DFT results

## orthorhombic ScNbH₂ in Pmmm, +0.8% [100] uniaxial strain
DFT (PBEsol) results
remark: doubtful
mean Fermi velocity: 3.197 10⁵ m/s

## tetragonal AuGaSeTe in P4/mmm
r2SCAN meta-GGA results
mean Fermi velocity: 7.255 10⁵ m/s

## trigonal AgPd in P3m1, -2.4% (112̄0) biaxial strain
DFT (PBE) results
mean Fermi velocity: 4.141 10⁵ m/s
energy relative to the unstrained cell: 10.23 meV/atom
mean in-plane stress, positive in tension: -3.879 GPa

## cubic NaPb₃ in Pm3̄m
DFT-LDA results
remark: doubtful
mean Fermi velocity: 6.052 10⁵ m/s

## hexagonal HfN (hafnium nitride) in P6₃/mmc, starting from the NiAs-type structure
DFT (PBE) results
remark: doubtful
mean Fermi velocity: 5.617 10⁵ m/s

## CeGa2 in P6/mmm
rSCAN results
mean Fermi velocity: 1.071 10⁵ m/s
largest spin moment on one atom: 0.534 μB

## trigonal HgSiBi₂ in P3m1, under 3 GPa
revPBE results
remark: doubtful
mean Fermi velocity: 4.767 10⁵ m/s

## hexagonal MnTe (manganese telluride) in P6₃/mmc, +1% (112̄0) biaxial strain
DFT-LDA results
mean Fermi velocity: 3.201 10⁵ m/s
largest spin moment on one atom: 4.215 μB
energy relative to the unstrained cell: 1.034 meV/atom
mean in-plane stress, positive in tension: 0.936 GPa
measured: MnTe (P63/mmc): ordered moment 4.62 μB (for Mn, at 2 K, by neutron diffraction, on a single crystal)

## L12 TiPd₃ in Pm3̄m
DFT (PBE) results
mean Fermi velocity: 2.403 10⁵ m/s
shear modulus (Hill average): 87.50 GPa
Young's modulus (Hill average): 225.9 GPa
elastic constant C11: 262.3 GPa
elastic constant C12: 138.9 GPa
elastic constant C44: 110.6 GPa

## L10 AuCu in P4/mmm, -1% (001) biaxial strain
PBE+SOC results
remark: doubtful
mean Fermi velocity: 9.736 10⁵ m/s

## hexagonal close-packed iridium, +1.5% (112̄0) biaxial strain
WC results
remark: doubtful
mean Fermi velocity: 5.135 10⁵ m/s

## hexagonal WN (tungsten mononitride) in P6₃mc
DFT (PBE) results
remark: doubtful
mean Fermi velocity: 3.854 10⁵ m/s